Simulation summary

* ordered Cd$_{0.5}$Mg$_{0.5}$Cl$_{2}$ (space group C2/m, No. 12), freestanding sheet, 2 layers: PBE+D3(BJ) valence band maximum below the vacuum level 7.90 eV
* W$_{2}$MoSi$_{6}$ (space group I4/mmm, No. 139): PET-OMat-S (machine-learned potential) modulus of rigidity (Hill average) 161.2 GPa, VRH Young's modulus 385.6 GPa, elastic stiffness coefficient c$_{11}$ 374.4 GPa, elastic stiffness coefficient c$_{12}$ 139.7 GPa, elastic stiffness coefficient c$_{13}$ 100.7 GPa, elastic stiffness coefficient c$_{33}$ 475.5 GPa
* MgZnSi2O6 (space group Cm): mBJ calculated band gap 5.21 eV
* ZrTiGe$_{2}$Si$_{2}$(110) slab (space group F222, No. 22), 6.5 Å film: LDA electron work function 4.50 eV
* B$_{2}$Te$_{5}$(100) slab (space group I4/m, No. 87), 7.6 Å film: PBEsol+D3(BJ) (remark: doubtful: it includes the strain energy of another functional's geometry) γ$_{surf}$ 0.55 J m-2
* Ti$_{3}$VO$_{8}$ (space group Pm, No. 6), point defect $\mathrm{Va_{O}}^{0}$ (site 6 of 8), 24-atom cell: PBE mean radial displacement of the defect's first coordination shell (positive outward) 0.197 Å, largest displacement of a host atom 0.471 Å
* TiAl$_{4}$, (100)-cut slab, about 11 Å thick ({210} on the underlying cubic axes), with Ga for the outermost Al: PBE ⟨d$_{NN}$⟩ 2.734 Å, geometric thickness (center to center of the outermost atoms) 10.17 Å, substituent–host NN distance in the slab 2.762 Å
* ordered Mg$_{0.2}$Zn$_{0.8}$S (space group I-4, No. 82): r2SCAN+rVV10 calculated lowest direct band-gap energy E$_{dir}$ 2.985 eV
* α-quartz SiO$_{2}$(0001) slab (space group P3$_{1}$21, No. 152), 10.9 Å film: PBEsol ⟨d$_{NN}$⟩ 1.607 Å, film thickness measured between the outermost atomic centers 10.02 Å, minimum nearest-neighbour distance 1.529 Å
* α-CsPbBr$_{3}$: WC calculated band gap 1.58 eV
* ordered Ga$_{0.5}$Al$_{0.5}$P (space group R3m, No. 160), point defect $\mathrm{Al_{Ga}}^{0}$ (site 1 of 2), under -2.4% of biaxial strain in the (0001) plane ({111} on the underlying cubic axes), 32-atom cell: PBEsol mean radial displacement of the defect's first coordination shell (positive outward) 0.005 Å, largest displacement of a host atom 0.008 Å
* Ge-III(001) slab, 5.3 Å film, hydrogen-capped: LDA CBM depth below vacuum 3.01 eV
* ordered NiGe$_{0.5}$Si$_{0.5}$(010) slab (space group P2$_{1}$/m, No. 11), 5.1 Å film: PBE ⟨d$_{NN}$⟩ 2.282 Å, film thickness measured between the outermost atomic centers 3.438 Å, minimum nearest-neighbour distance 2.253 Å
* Li4TiO4 (space group Cmcm), Sc substituting for Ti, 1 in 4: AM05 (remark: doubtful: it includes the strain energy of another functional's geometry) ΔE$_{sub}$ 2.88 eV
* BaAgAs (space group P6$_{3}$/mmc, No. 194), point defect $\mathrm{Vac_{Ag}}^{0}$, 24-atom cell, from the pure elements: PBEsol formation enthalpy 0.64 eV
* SnGeSeTe (space group R3m, No. 160), point defect $\mathrm{Br_{Se}}$, 25% Br: LDA calculated occupied-unoccupied gap 0.000 eV
* Mg5CdO6 (space group C2/m): PBE E$_{form}$ -2.40 eV/atom
* ordered ZnS$_{0.6}$Se$_{0.4}$(11-20) slab (space group R3m, No. 160), 3.9 Å film: PBEsol ⟨d$_{NN}$⟩ 2.277 Å, film thickness measured between the outermost atomic centers 2.551 Å, minimum nearest-neighbour distance 2.235 Å
* Sc$_{4}$O$_{3}$S$_{3}$ (space group R32, No. 155): PBE0 calculated width of the largest electronic gap close to E$_{F}$ 3.205 eV, calculated occupied-unoccupied gap 3.205 eV
* rhombohedral NaNbO$_{3}$ (space group R3c, No. 161), point defect $\mathrm{P_{O}}$, 1 in 18: PBE lattice constant a 5.642 Å, c lattice constant 14.18 Å, ⟨d$_{NN}$⟩ at the dopant site 2.433 Å, ΔV/V (per-atom volumes) 4.472 %
* Ta$_{3}$Sb (space group Pm-3n, No. 223): AM05 volume per atom 18.0 Å³ per atom; vs lab value: volume = 18.24 Å³/atom (diffraction)
* Ba$_{3}$ZrSn$_{2}$O$_{9}$ (space group P-3m1, No. 164): PBEsol electron effective mass 0.33 m_0
* GaAl$_{2}$Sb$_{3}$ (space group Imm2, No. 44): SevenNet-0+D3(BJ) (machine-learned potential) volume per atom 29.1 Å³ per atom
* ordered Ta$_{0.5}$Nb$_{0.5}$C(11-20) slab (space group R-3m, No. 166), 9.4 Å film: r2SCAN+SOC (remark: doubtful) electronic density of states near the Fermi level (within about 0.2 eV) 0.336 states/eV per atom
* Bi$_{2}$Sb$_{2}$SeS$_{3}$Te$_{2}$ (space group Pm, No. 6), freestanding sheet, 1 layer: HSE06@PBE calculated lowest direct band-gap energy E$_{dir}$ 1.791 eV
* Li9Al4 (space group P-1), Zn substituting for Al (site 2 of 2), 1 in 8: PBEsol (remark: doubtful: it includes the strain energy of another functional's geometry) ΔE$_{sub}$ 0.27 eV
* InSb(110) slab, 13.8 Å film: PBEsol CBM depth below vacuum 4.02 eV; vs lab value: electron affinity = 4.59 eV (single crystal, (110) face, photoelectric threshold minus gap)
* calcite-type InBO$_{3}$ (space group R-3c, No. 167), point defect $\mathrm{N_{O}}$, 4.17% N: PBEsol total magnetization of the cell 1 μ_B, largest single-site spin moment (m$_{max}$) 0.543 μ_B
* AuBe5-type ZrNi$_{5}$ (space group F-43m, No. 216), point defect $\mathrm{Y_{Zr}}$, 1 in 4: r2SCAN (remark: doubtful) electronic density of states near the Fermi level (within about 0.4 eV) 0.915 states/eV per atom, spin polarization near the Fermi level -51.60 %, total magnetization of the cell 6.868 μ_B
* zinc blende GaN(110) slab, 7.9 Å film: LDA CBM depth below vacuum 4.42 eV; vs lab value: GaN (P63mc): electron affinity = 4.1 eV
* BaHg (space group Pm-3m, No. 221), point defect $\mathrm{Vac_{Ba}}^{0}$, 32-atom cell: PBEsol electronic density of states near the Fermi level (within about 0.4 eV) 0.733 states/eV per atom
* AlAs(110) slab, 12.2 Å film: PBE γ$_{surf}$ 0.71 J m-2